Computed values

Ba3V0.7Nb1.3O8 (R-3m, No. 166), disordered solid solution by r2SCAN => average volume per atom 16.9 Å³ per atom
SnS1−xSex (x = 0.1) (Pnma, No. 62), disordered solid solution by r2SCAN+rVV10 => average volume per atom 24.9 Å³ per atom
Bi12Ge0.333Sn0.667O20 (I23), random alloy by r2SCAN => average volume per atom 16.2 Å³ per atom
YMgAl0.238In0.762 (P-62m), random alloy by r2SCAN => average volume per atom 25.0 Å³ per atom
YPSe3S (P-1, No. 2) by r2SCAN+rVV10 => average volume per atom 26.6 Å³ per atom
Nb2O5 (C2, No. 5) by r2SCAN => average volume per atom 11.3 Å³ per atom; vs lab value: Nb2O5 (C2/c): volume 11.91 Å³/atom (diffraction)
Nb3SeI7 (P3m1, No. 156) by r2SCAN+rVV10 => average volume per atom 31.2 Å³ per atom
Ho6CoTe2 (P-62m, No. 189) by r2SCAN+rVV10 => average volume per atom 25.4 Å³ per atom
Ti2GaC0.25N0.75 (P63/mmc, No. 194), disordered solid solution by r2SCAN => average volume per atom 13.1 Å³ per atom
ScInTe2 (R3m, No. 160) by r2SCAN+rVV10 => average volume per atom 30.4 Å³ per atom
TixTa1−xFe2 (x = 0.25) (P63/mmc, No. 194), disordered solid solution by r2SCAN => average volume per atom 13.4 Å³ per atom
La0.875Y0.125ScO3 (Pnma), random alloy by r2SCAN => average volume per atom 13.2 Å³ per atom
Ca3Ga2P4 (C2/c) by r2SCAN => average volume per atom 22.3 Å³ per atom
Lu2TiSnO7 (Fd-3m, No. 227), disordered solid solution by r2SCAN => average volume per atom 11.9 Å³ per atom
Cu0.125Ag0.875GaSe2 (I-42d), random alloy by r2SCAN => average volume per atom 24.5 Å³ per atom
InP3 (R-3m, No. 166) by r2SCAN => average volume per atom 20.4 Å³ per atom; vs lab value: volume 19.79 Å³/atom (diffraction)
(GdxY1−x)2WO6 (x = 0.25) (P212121, No. 19), disordered solid solution by r2SCAN => average volume per atom 13.1 Å³ per atom
Mo0.949Sn0.051S2 (R3m), random alloy by r2SCAN+rVV10 => average volume per atom 18.3 Å³ per atom
Ca2Mn2Si2C (I4/mmm) by r2SCAN+rVV10 => average volume per atom 17.4 Å³ per atom
Ba3Gd4O9 (R32, No. 155) by r2SCAN => average volume per atom 17.7 Å³ per atom
In3Te2Se2 (R-3m, No. 166), disordered solid solution by r2SCAN+rVV10 => average volume per atom 28.3 Å³ per atom
rock-salt NbC (Fm-3m) by r2SCAN => average volume per atom 11.2 Å³ per atom; vs lab value: volume 11.16 Å³/atom (diffraction)
zinc-blende ZnSe by r2SCAN => average volume per atom 22.7 Å³ per atom; vs lab value: volume 22.76 Å³/atom (diffraction)
SrFe2OSe2 (Pmmn, No. 59) by r2SCAN => average volume per atom 20.7 Å³ per atom